As measured, BiAsO4 (phase not stated) has a formation enthalpy of -795.21 kJ/mol (298.15 K). SevenNet-0 (machine-learned potential) predicts that BiAsO<sub>4</sub> (bismuth arsenate) [No. 14] has a heat of formation of -1.34 eV per atom.
As measured, TaO2 (I41/a) at ambient pressure has a volume of 11.31 Å³/atom (diffraction). DFT (PBEsol) gives TaO<sub>2</sub> (tantalum dioxide) [No. 225] (P = 6 GPa) a volume of 10.0 Å³ per atom.
DFT-LDA predicts that GaIn<sub>3</sub>Se<sub>3</sub>S [No. 156] (-1.5% (0001) biaxial strain) has a directional harmonic mean hole mass ⟨1/m<sub>h</sub>*⟩⁻¹ of 0.170 m_0, an E(ε) − E(0) of 3.453 meV per atom and a half-trace of the in-plane stress tensor (compression negative) of -1.440 GPa.
r2SCAN meta-GGA predicts that orthorhombic MgSiN2 [Pna21] has a minimum optical phonon frequency ω<sub>min</sub> at the Γ point (imaginary modes negative) of 223.0 cm⁻¹.